Computed values

A (111)-oriented surface of pyrochlore In2Ir2O7 was studied in r2SCAN (remark: on the second side of (111), with the saddle 0.76 eV below the gas), where its DFT-r2SCAN reaction barrier for H2O dissociation starting from the free molecule and clean surface equals 0.00 eV. Within r2SCAN, Y7MoNi8Bi8 in F-43m is found to have a density ρ of 9.00 g cm⁻³, a ΔE vs. competing phases of 109 meV atom⁻¹ and a cohesive energy of 4.31 eV per atom. Within r2SCAN, the (100) surface of Mg4As2S in I-42d (remark: may be polar) is found to have a surface energy per unit area of 0.80 J/m^2. Within HSE06, as a correction to r2SCAN+rVV10, a (010)-oriented surface of wolframite-type ScTaO4 is found to have a HSE06 ionization potential of 8.16 eV and a depth of the HSE06 conduction band edge below the vacuum level at the most stable surface of 2.33 eV. Within HSE06+D3, ordered Hg0.2Cd0.8Te in R3m is found to have a calculated minimum direct band gap of 1.13 eV, a calculated E_g^SOC of 0.82 eV, a density ρ of 6.38 g cm⁻³ and a ΔE vs. competing phases of 2 meV atom⁻¹. Experiment gives Hg0.2Cd0.8Te (alloy, F-43m) a band gap of 1.05 eV (300 K, optical transmission). Within r2SCAN with the RPA's correction, a neutral nitrogen vacancy defect (Vac_N) in Zr7NbN8 in Fm-3m is found to have a N vacancy formation energy with RPA correction of 3.19 eV. ZnBeGe2N4 in Pmn21 was studied in HSE06, where its N_v*K* (electrons, HSE06) equals 1, its HSE06 conduction-band effective mass in the light-mass direction equals 0.25 m_e, its m_e* (HSE06, heaviest direction) equals 0.32 m_e, its minimum same-k energy spacing from the lowest conduction band to the next near the conduction band minimum in HSE06 equals 1.55 eV, its assured N_v*K* for electrons (HSE06) equals 1 and its assured electron density-of-states effective mass (HSE06) equals 0.28 m_e. Within r2SCAN, ordered AgGa0.5Al0.5O2 in P-3m1 is found to have an electron density-of-states effective mass of 0.46 m_e, a m*_DOS,h of 12.41 m_e, a smallest vertical gap to the next band up among states near the conduction band edge of 1.72 eV, a minimum directional electron effective mass of 0.27 m_e, a m*_e along the heaviest axis of 0.63 m_e and a magnitude of the exchange splitting of the conduction band edge of 0.00 eV. Within r2SCAN+rVV10, a (10-14)-oriented surface of Ti5Sn2N3 in R-3m is found to have a surface energy per unit area of 1.65 J/m^2. A (110)-oriented surface of WO3 in P21/c was studied in r2SCAN (remark: perhaps lowered by a distortion), where its surface energy per unit area equals 0.60 J/m^2. AgSnF6 in P-1 was studied in r2SCAN, where its magnetization M equals 0.00 μB/atom. Mn2Fe3Al4 in C2/m was studied in r2SCAN, where its shear modulus μ equals 67 GPa and its Young's modulus E equals 167 GPa. Within r2SCAN+rVV10, FeC3O3S in P-1 is found to have a bulk modulus K of 11 GPa. A neutral barium vacancy defect (Vac_Ba) in BaPdGe3 in I4mm (μ_Ba at the Ba-rich limit) was studied in r2SCAN+rVV10, where its defect formation enthalpy ΔH_f equals 4.10 eV. Within r2SCANh, Cu16GaB15Se32 in I-4 is found to have a formation energy from the elements of -0.25 eV per atom. Within r2SCAN+rVV10, LaB6 in Pm-3m is found to have a magnetization M of 0.00 μB/atom. wadsleyite (Mg2SiO4) was studied in r2SCAN, where its formation energy from the elements equals -3.04 eV per atom. Experimentally, Mg2SiO4 (Imma) has a formation enthalpy of -2147 kJ/mol (powder, 298 K, drop-solution calorimetry). Within r2SCAN+rVV10, ordered Bi2Te2.5S0.5 in R-3m is found to have a bulk modulus K of 30 GPa. The (211) surface of TiTaOs2 in Fm-3m was studied in r2SCAN+rVV10, where its surface energy per unit area equals 3.18 J/m^2. Within r2SCAN+rVV10, big-cube Zr4Cu2O is found to have a density ρ of 7.37 g cm⁻³, a ΔE vs. competing phases of -26 meV atom⁻¹, a cohesive energy of 6.01 eV per atom and a density of states at the Fermi energy of 0.57 per eV per atom. Mg7PtMo16O32 in P1 was studied in r2SCAN+U, where its formation energy from the elements equals -2.12 eV per atom. AsTeSe4 in C2/m was studied in r2SCAN+D3, where its energy per unit area required to peel a layer from the bulk equals 23.2 meV Å⁻² and its E_exf (no vdW term) equals 6.36 meV Å⁻². A cobalt interstitial defect (Co_i) in Y3InO6 in R-3 was studied in the study of a defect (r2SCAN, against HSE06's band edges), where its formation energy of the defect with the Fermi level at mid-gap, under growth conditions that favour it equals 2.17 eV and its midgap interstitial formation energy E_form relative to the elemental phase equals 2.17 eV. OsSb in P63/mmc was studied in r2SCAN, where its magnetization M equals 0.00 μB/atom.